MACE-MPA-0 (machine-learned potential) run on La2GaInO6 (No. 148) finished: ΔH_f = -2.73 eV/atom
DFT (r2SCAN) run on LiCaAgAl (No. 216), at 5 GPa finished: electronic density of states near the Fermi level (within about 0.2 eV) = 0.492 states/eV per atom, ⟨v_F⟩ = 5.097 10⁵ m/s
EAM (force field) run on Mo6Cu7 (No. 166) finished: c44 = 51.63 GPa, ν_H = 0.315, v_L (polycrystal) = 5.182 km s⁻¹, shear sound speed (polycrystalline) = 2.694 km s⁻¹, Debye temperature from elastic wave velocities = 372.5 K
DFT-PBEsol run on Ta3NbO10 (Cm), +1.5% biaxial strain in the (100) plane finished: cell parameter a = 7.640 Å, unit-cell edge length b = 7.840 Å, lattice parameter c = 6.892 Å, density ρ = 6.729 g cm⁻³, average nearest-neighbor distance ⟨d_NN⟩ = 1.937 Å, shortest Nb–X distance (X in the first shell) = 1.883 Å
DFT-PBE run on TaVO5 (No. 6) finished: ΔH_f = -2.49 eV/atom
DFT-PBEsol run on CdZn3S4 (P3m1), +1.2% uniaxial strain along [1-100] finished: calculated lowest direct bandgap = 1.492 eV [lab value: Cd0.25Zn0.75S (alloy, P63mc): band gap 3.2 eV (film, optical absorption)]
PET-MAD-S 1.6 (machine-learned potential) run on Ti8CN3 (No. 21), +2% biaxial strain in the (001) plane finished: atomic volume = 13.1 Å³/atom
DFT (LDA) run on BaPb2Ti3O9 (No. 65) finished: calculated lowest direct bandgap = 1.770 eV
DFT-PBEsol run on CaZnO2 (No. 160) finished: lowest zone-center optical phonon frequency (negative if imaginary) = 83.68 1/cm
WC run on Sr3O2S (P-3m1) finished: atomic volume = 19.8 Å³/atom
BKS (force field) run on stishovite (silica) (No. 136), -2.4% uniaxial strain along [110] finished: atomic volume = 7.5 Å³/atom [lab value: unstrained SiO2 (P42/mnm): volume 7.77 Å³/atom (300 K, diffraction)]
MACE-MPA-0 (machine-learned potential) run on Zn3S2Se (No. 44), -2% biaxial strain in the (010) plane finished: atomic volume = 20.8 Å³/atom